revTPSS predicts that CoHgPb4 in I422, tetragonal has a volume of 24.6 Å³/atom.
r²SCAN predicts that tin antimonide (SnSb) in P4/mmm, tetragonal has a volume of 28.9 Å³/atom. In experiments on SnSb (Fm-3m), the volume is 28.79 Å³/atom (diffraction).
PET-OMat-S (machine-learned potential) predicts that TiSnS4 in Pc, monoclinic (remark: doubtful: it relaxed to a cell whose proportions differ from the given one's by over 8%) has a volume of 21.4 Å³/atom.
RPBE predicts that Al5InP6 in P31m, trigonal has a volume of 22.1 Å³/atom.
r2SCAN+rVV10 gives 2H-tungsten(IV) selenide ((0001) plane strained biaxially by +2%) a volume of 21.3 Å³/atom. As measured, unstrained WSe2 (P63/mmc) has a volume of 20.15 Å³/atom (diffraction).
PBEsol predicts that Sc2GaAlO6 in R3 has a volume of 10.4 Å³/atom.
SevenNet-0 (machine-learned potential) predicts that Tl2KVF6 in Fm-3m has a volume of 18.4 Å³/atom.
PBEsol gives Ti3Nb2Cr3N8 in Pm a volume of 9.3 Å³/atom.
PBEsol predicts that CsMn2P2 in I4/mmm (spins alternating (100) planes) has a volume of 20.9 Å³/atom. Experimentally, CsMn2P2 (I4/mmm) has a volume of 23.87 Å³/atom (diffraction).
r2SCAN+SOC gives LiBiTi2O6 in R3, rhombohedral ((0001) plane strained biaxially by +1%) a volume of 11.7 Å³/atom.
LAK predicts that PbGe3 in R3m, rhombohedral has a volume of 29.3 Å³/atom.
Stillinger-Weber (force field) predicts that Cd4SSeTe2 in Pm has a volume of 29.9 Å³/atom.
PBE+D3(BJ) gives CuScCl4 in P2/m, monoclinic a volume of 22.2 Å³/atom.
PBEsol+U gives strontium cerium oxide (SrCeO3) in P3m1, trigonal ((0001) plane strained biaxially by -1%) a volume of 14.9 Å³/atom.
PBEsol predicts that ordered ZnS0.4Se0.2Te0.4 in R3m, rhombohedral has a volume of 23.2 Å³/atom.
r²SCAN gives LaAuIn in P-62m, hexagonal a volume of 25.4 Å³/atom. Experimentally, it has a volume of 24.79 Å³/atom (diffraction).
PBEsol predicts that Y3Sc2AlN6 in Cm, monoclinic has a volume of 12.3 Å³/atom.
PET-OMAD-S (machine-learned potential) gives NaYAsBr in R3m, rhombohedral (at a pressure of 8 GPa) a volume of 22.2 Å³/atom.
PBE gives Pd5IrGeSi2 in Amm2, orthorhombic a volume of 14.9 Å³/atom.
PBEsol gives TiNbO4 in P-4m2, tetragonal a volume of 10.1 Å³/atom.
rigid-ion Morse (force field) predicts that GeSiO4 in P63 (remark: doubtful) has a volume of 18.9 Å³/atom.
rigid-ion Morse (force field) predicts that BaAl2ZrO6 in R32, rhombohedral (at a pressure of 1.5 GPa) has a volume of 10.8 Å³/atom.
SevenNet-l3i5 (machine-learned potential) gives LaZn2B in P6_222, hexagonal a volume of 18.4 Å³/atom.
revPBE predicts that AuInSn3 in Cc, monoclinic ((100) plane strained biaxially by +0.5%) has a volume of 27.4 Å³/atom.